When BNbV (P3m1, #156) is calculated with GGA-PBE, the atomic volume is 13.2 Å³/atom. We ran r²SCAN on B1 hafnium carbide and found that its atomic volume is 12.5 Å³/atom. We ran GGA-PBE on C15 CaIr2 (Fd-3m) and found that its atomic volume is 18.2 Å³/atom. When perovskite potassium zinc fluoride is calculated with GGA-PBEsol, the atomic volume is 13.4 Å³/atom. When it is measured, the volume is 13.29 Å³/atom (diffraction). We ran PET-OMat-S (machine-learned potential) on rhombohedral molybdenum diboride (under biaxial strain of +0.5% in the (0001) plane) and found that its atomic volume is 9.3 Å³/atom. In experiments on unstrained MoB2 (P6/mmm), the volume is 8.36 Å³/atom (diffraction). When AgNi (P-3m1, #164) is calculated with PET-OMat-S (machine-learned potential), the atomic volume is 14.4 Å³/atom. When B2 YZn (Pm-3m, #221) (under biaxial strain of +1% in the (001) plane) is calculated with GGA-PBEsol, the atomic volume is 22.0 Å³/atom. As measured, unstrained YZn (Pm-3m) has a volume of 22.56 Å³/atom (diffraction). We ran GGA-PBEsol on sodium azide (R-3m, #166) (under an applied pressure of 3 GPa) and found that its atomic volume is 13.2 Å³/atom. We ran GGA-PBEsol on PtRh3 (P-6m2, #187) and found that its atomic volume is 14.0 Å³/atom. When Ca3NSb (Pm-3m, #221) is calculated with MACE-MPA-0 (machine-learned potential), the atomic volume is 23.1 Å³/atom. Experiment gives it a volume of 22.87 Å³/atom (diffraction). We ran MACE-MPA-0 (machine-learned potential) on MoN2Zr (P-6m2, #187) (remark: doubtful: it relaxed to a cell whose proportions differ from the given one's by over 8%) and found that its atomic volume is 11.2 Å³/atom. We ran LDA on tantalum diphosphide (C2/m, #12) and found that its atomic volume is 15.3 Å³/atom.